Simulation summary

Q: What does DFT-LDA give for a sheet of MoReSe4 (space group Cm) (1 layer)?
A: The work function is 4.60 eV.

In the lab, FeSbS (P21/c) shows a volume of 16.59 Å³/atom (diffraction).
Q: What does PET-OMat-S (machine-learned potential) give for monoclinic FeSbS (space group P2_1/c)?
A: The volume is 16.6 Å³/atom.

Q: What does HSE06 hybrid DFT give for a (11-20) slab of trigonal ordered Ga0.5Al0.5As0.5Sb0.5 (space group P3m1) (6.3 Å film)?
A: The ionization energy is 5.45 eV.

Q: What does RPBE give for a (110) slab of orthorhombic lithium metagermanate (Li2GeO3) (space group Cmc2_1) (14.3 Å film) (remark: doubtful: it includes the strain energy of another functional's geometry)?
A: The surface energy is 0.89 J/m2.

Q: What does DFT (PBE) give for a (11-20) slab of hexagonal RuIr (space group P-6m2) (9.6 Å film)?
A: The mean distance to the nearest neighbour is 2.610 Å, the distance between the film's outermost nuclei is 7.953 Å and the shortest distance between two atoms is 2.584 Å.

In the lab, In2O3 (cubic, Ia-3) shows an electron mass of 0.3 m_e.
Task: estimate the r2SCAN+D3(BJ) result for corundum-type indium oxide (space group R-3c).
Answer: mean electron effective mass 0.19 m_e

Measurements on NaPb3 (Pm-3m) find a volume of 29.13 Å³/atom (diffraction).
Task: estimate the r2SCAN meta-GGA result for NaPb3 (space group Pm-3m).
Answer: volume 29.3 Å³/atom

Task: estimate the r2SCAN+rVV10 result for a two-dimensional crystal of 2H-tungsten ditelluride (space group P6_3/mmc) (3 layers).
Answer: electron affinity 3.74 eV

As measured, GaP (F-43m) has a band gap of 2.2 eV (p-type).
Task: estimate the r2SCAN meta-GGA result for gallium phosphide (GaP).
Answer: calculated widest gap near the Fermi level 1.988 eV and calculated gap between filled and empty levels 1.988 eV

Task: estimate the r2SCAN meta-GGA result for trigonal In3Ga3As5Sb (space group P3m1).
Answer: lattice constant a 4.215 Å and lattice constant c 20.80 Å

Q: What does DFT (PBE) give for a neutral Zr-on-Hf antisite in HfZrCN (space group R3m) (28-atom cell)?
A: The density of states within about 0.4 eV of the Fermi level is 0.250 states/eV per atom.

Experiment gives SnO2 (tetragonal, P42/mnm) a band gap of 3.6 eV.
Task: estimate the HSE06@PBE result for anatase-type tin dioxide.
Answer: calculated smallest direct gap 3.979 eV

Task: estimate the DFT (PBEsol) result for monoclinic ScInAlBP4 (space group Cm).
Answer: formation energy -0.32 eV/atom

Q: What does PBE+D2 give for tetragonal CaMnSi (space group P4/nmm) (remark: doubtful: it includes the strain energy of another functional's geometry)?
A: The formation energy is -0.39 eV/atom.

Task: estimate the HSE06@PBE result for a (010) slab of monoclinic zinc germanium nitride (ZnGeN2) (space group P2_1/c) (15.9 Å film).
Answer: ionization energy 6.84 eV

Task: estimate the DFT (PBEsol) result for a (11-20) slab of rhombohedral ordered K0.5Na0.5I (space group R-3m) (4.7 Å film).
Answer: surface energy 0.16 J/m2

Task: estimate the DFT (PBE) result for trigonal ordered Ge0.25Si0.75 (space group P3).
Answer: lattice constant a 6.746 Å and lattice constant c 6.434 Å

Q: What does DFT (PBEsol) give for the (101) surface of Zr2Fe (space group I4/mcm) (6.3 Å film)?
A: The density of states within about 0.2 eV of the Fermi level is 1.389 states/eV per atom.

Task: estimate the DFT (PBE) result for tetragonal Pb2CaWO6 (space group I4/m).
Answer: formation energy -1.99 eV/atom

Q: What does revPBE give for a neutral Ge-on-Si antisite (next to 1 C) in Si3CGe2 (space group Cm) (30-atom cell)?
A: The density of states within about 0.4 eV of the Fermi level is 0.090 states/eV per atom.

Q: What does DFT (PBE) give for tetragonal ordered Cs2.5Rb0.5OBr (space group I4/mmm)?
A: The calculated band gap is 0.29 eV.

Q: What does DFT (PBE) give for a (110) slab of tetragonal ordered Hf0.5Ti0.5N (space group P4/mmm) (8.8 Å film)?
A: The density of states within about 0.2 eV of the Fermi level is 0.524 states/eV per atom.

Task: estimate the r2SCAN meta-GGA result for a neutral Ge vacancy (next to 3 Ge and 1 Sn) in SnGe3 (space group P63mc) (32-atom cell, Sn-rich) (remark: doubtful: it includes the strain energy of another functional's geometry).
Answer: formation energy 2.17 eV

Q: What does WC give for PtNiGeSi (space group Pmm2)?
A: The density of states within about 0.2 eV of the Fermi level is 0.229 states/eV per atom and the mean Fermi velocity is 6.515 10⁵ m/s.